Calculated properties

Nb2MoN3 (space group P-6m2, #187) was studied in r2SCAN, where its cell length a equals 2.951 Å, its length of lattice vector c equals 16.64 Å, its density ρ equals 8.567 g/cm3, its average nearest-neighbor distance equals 2.187 Å, its smallest first-neighbour distance of niobium equals 2.200 Å and its maximum first-shell bond length around niobium equals 2.221 Å. Within optB86b-vdW, 2H beta-GaSe (remark: doubtful: it includes the strain energy of another functional's geometry) is found to have an enthalpy of formation of -0.57 eV atom⁻¹. As measured, GaSe (P-6m2) has a formation enthalpy of -159 kJ/mol (298 K). 4H-GeC (space group P6_3mc, #186) was studied in PBEsol, where its electron effective mass m* equals 0.35 m₀. Ti2TaMoSi4 (space group Pmm2, #25) was studied in PET-OMAD-S (machine-learned potential), where its volume equals 14.7 Å³/atom. SbNbO4 (space group Cmmm, #65) was studied in LDA, where its calculated Eg (direct) equals 0.415 eV. Experimentally, SbNbO4 (Pna21) has a band gap of 3.12 eV (powder). ordered MnSe0.5Te0.5 (space group P-6m2, #187) was studied in AM05 (remark: doubtful: it includes the strain energy of another functional's geometry), where its enthalpy of formation equals -0.18 eV atom⁻¹. Ti2NbTa2C5 (space group Imm2) was studied in PBEsol, where its N(E) within ~0.2 eV of EF equals 0.329 states/eV per atom. Within r2SCAN, Gd2SiMoO8 (space group I-4, #82) is found to have a magnetic moment per atom of 1.17 μB per atom. 6H-SiC (space group P63mc) (+1% uniaxial strain along [11-20], other dimensions held) was studied in PBE, where its average nearest-neighbor distance equals 1.898 Å, its smallest first-neighbour distance of silicon equals 1.898 Å and its maximum first-shell bond length around silicon equals 1.906 Å. Within GFN1-xTB (tight binding), In2AlP2As (space group I-4m2, #119) is found to have a volume of 24.8 Å³/atom. Within rigid-ion Morse (force field), rutile SnO2 (space group P42/mnm) (+0.75% uniaxial strain along [100]) is found to have a lowest zone-center optical phonon frequency (negative if imaginary) of 171.7 1/cm. Within r2SCAN, PbTi2SnO6 (space group P4/mmm) (at 6 GPa) is found to have a volume of 11.7 Å³/atom. hcp Li (space group P6_3/mmc, #194) (+3.6% biaxial strain parallel to (11-20)) was studied in SevenNet-l3i5 (machine-learned potential), where its lowest zone-center optical phonon frequency (negative if imaginary) equals 70.08 1/cm. HfTiN (space group Cmmm, #65) ([010] axis strained uniaxially by -1%) was studied in PBEsol, where its maximum first-shell bond length around nitrogen equals 2.198 Å and its average lateral strain equals 0.235 %. Within PBEsol, TlGaBi2 (space group P4/mmm) (+1.6% uniaxial strain along [100], other dimensions held) is found to have a N(E) within ~0.2 eV of EF of 0.455 states/eV per atom, an E_strained − E_unstrained of 0.960 meV atom⁻¹ and a uniaxial stress σ (positive in tension) of 0.772 GPa. ordered Ge0.5Si2.5N4 (space group Pm, #6) ([001] axis strained uniaxially by +1.2%) was studied in PBEsol, where its maximum first-shell bond length around nitrogen equals 1.834 Å and its average lateral strain equals -0.345 %.